Formula; Symmetry; Case; experiment; Functional; Remark; Result
Rb2SeO2F4; I4/mmm, tetragonal; -; -; PBEsol; -; computed bandgap 3.07 eV
Ta2AuGa; Cmm2, orthorhombic; -; -; HSE06; -; computed bandgap 0.00 eV
Cu2HgSiSeTe3; Cm, monoclinic; -1.2% strain applied along the [100] axis; -; HSE06; -; V/N 26.6 Å³ per atom
Ca2Rh3In; R-3m, rhombohedral; -; -; PET-OMat-S (machine-learned potential); -; "elastic stiffness c44 33.53 GPa; ν (Hill average) 0.324; longitudinal wave velocity of the polycrystalline aggregate 4.591 km/s; vt (polycrystal) 2.345 km/s; θD from elastic constants 289.9 K"
MgCdSi2P4; I-4, tetragonal; (001)-plane biaxial strain: +2.4%; -; HISS; without LO-TO splitting; highest phonon wavenumber at q = 0 (without LO–TO splitting) 504 cm⁻¹
AlB2-type ZrB2; P6/mmm, hexagonal; under +6.75% shear between [11-20] and [1-100]; -; HSE12+SOC; without LO-TO splitting; highest phonon wavenumber at q = 0 (without LO–TO splitting) 902 cm⁻¹
Zn2SnSiO6; R3, rhombohedral; -; -; PBEsol; without LO-TO splitting; highest phonon wavenumber at q = 0 (without LO–TO splitting) 683 cm⁻¹
Ag2ZnSnTe4; I-4; +2.25% biaxial strain in the (001) plane, other dimensions held; -; HSE06; -; "computed direct gap Eg,dir 0.817 eV; strain energy per atom 8.249 meV/atom; average in-plane stress (tensile positive) 1.764 GPa"
Ta4Mo; R-3m, rhombohedral; -; -; OFR2; -; V/N 17.2 Å³ per atom
Y6InSnC2; Fm-3m; on the lattice of Y6SnGeC2; -; r2SCAN; -; density of states within about 0.2 eV of the Fermi energy 0.287 states/eV per atom
FeGaSi; F-43m, cubic; -; -; PBEsol; -; "density of states within about 0.2 eV of the Fermi energy 0.777 states/eV per atom; ⟨vF⟩ 4.432 10⁵ m/s; modulus of rigidity (Hill average) 42.71 GPa; modulus of elasticity (Hill average) 117.4 GPa; elastic stiffness c11 207.2 GPa; elastic stiffness c12 131.1 GPa"
BaSr2CaSe4; P2/m, monoclinic; -2% strain applied along the [100] axis; -; PET-OMAD-S+D3(BJ) (machine-learned potential); -; lowest zone-center optical phonon frequency (negative if imaginary) 58.23 cm⁻¹
Pb3ZnSe4; P4/mmm, tetragonal; -; -; HSE06; -; formation enthalpy -0.52 eV per atom
Hf2GaC; R-3m, rhombohedral; +0.75% strain applied along the [11-20] axis; -; HISS; -; "density of states within about 0.2 eV of the Fermi energy 0.219 states/eV per atom; ⟨vF⟩ 6.892 10⁵ m/s; strain energy per atom 0.800 meV/atom; σ (uniaxial, tension positive) 2.064 GPa"
C; R-3m, rhombohedral; -; C (Fd-3m): volume = 5.67 Å³/atom (313 K, diffraction); vdW-DF-C09; -; V/N 8.7 Å³ per atom
NaLaLiInCl6; R3, rhombohedral; -; -; rev-vdW-DF2; -; formation enthalpy -1.97 eV per atom